Calculated properties

Compound	Space group	Case	experiment	Method	Remark	EA [eV]
K2S	Fm-3m	(111) surface, 17.0 Å film	-	TPSS	-	0.84
Si-III(110) surface	-	14.1 Å film, hydrogen-capped	-	HSE06	-	4.16
AlGaP2(11-20) surface	P3m1	5.8 Å film	-	revPBE+D3(BJ)	-	4.44
cubic TeZn(110) surface	-	4.3 Å film	TeZn (cubic, F-43m): electron affinity 3.5 eV	PBE	-	2.95
Hg3S2Te	P3m1	(11-20) surface, 6.6 Å film	-	PBEsol	-	4.49
Bi2SeTe2	R-3m	isolated sheet, 3 layers	-	HSE06	-	4.55
SSe2Zn3(11-20) surface	P3m1	8.0 Å film	-	PBE	-	3.82
BiSbSnTe4	R3m	isolated sheet, 1 layer	-	r2SCAN+rVV10	doubtful	4.29
Ga6S3SeTe2	-	isolated sheet	-	rSCAN	-	3.95
BaSiN2	Cmce	(001) surface, 11.3 Å film	-	RPBE	-	1.19
Bi2Te3	R-3m	sheet, 1 layer	Bi2Te3 (R-3m): electron affinity 5.2 eV	vdW-DF-cx	-	4.41
cubic GaP(110) surface	-	11.5 Å film	electron affinity 3.74 eV ((110) face, photoemission ionisation energy less the band gap)	LDA	-	4.45
tetragonal BaO2(001) surface	I4/mmm	13.8 Å film	-	LDA	-	2.52
WMoS2Se2	Cm	sheet, 1 layer	-	PBE+D3(BJ)	-	3.89
In2SeS	P63mc	sheet, 3 layers	-	r2SCAN+D3(BJ)	doubtful	4.47
Sb4Se3Te3	-	S substituting for Te (site 3 of 3) in a sheet, 1 in 6	-	PBEsol	doubtful	4.69
S4Se2Sn3	Cm	isolated sheet, 1 layer	-	PBE+D3(BJ)	doubtful	5.08
polar orthorhombic O2Zr(100) surface	-	5.3 Å film	O2Zr (phase not stated): electron affinity 2.4 eV	HSE06@PBE	-	2.88
MoSSe	Pm	isolated sheet, 1 layer	-	PBE+D3(BJ)	-	3.95
Cd5SeTe4	R3m	(010) surface, 9.1 Å film	-	PBEsol	-	3.98
MoS2	-	sheet	-	r2SCAN	-	4.35
MgO2Sn(100) surface	P4/nmm	7.8 Å film	-	PBE	-	4.40
rock-salt MgSe(001) surface	-	16.3 Å film	-	r2SCAN	-	3.00
Bi2MnSe2Te2	R-3m	isolated sheet, 1 layer	-	LDA	-	4.62